ScGaAl2O6 in R3, rhombohedral | HSE | calculated width of the largest electronic gap close to EF 6.607 eV | calculated highest occupied to lowest unoccupied eigenvalue gap 6.607 eV
double perovskite Ca3WO6, Cl incorporated on the O sublattice (site 3 of 3), doped with 8.33% chlorine | HSE | calculated width of the largest electronic gap close to EF 2.810 eV | calculated highest occupied to lowest unoccupied eigenvalue gap 1.181 eV | total spin moment ms of the cell 1 μ_B | largest single-site spin moment (m_max) 0.400 μ_B [observed: undoped Ca3WO6 (P21/c): band gap 3.6 eV (powder, diffuse reflectance)]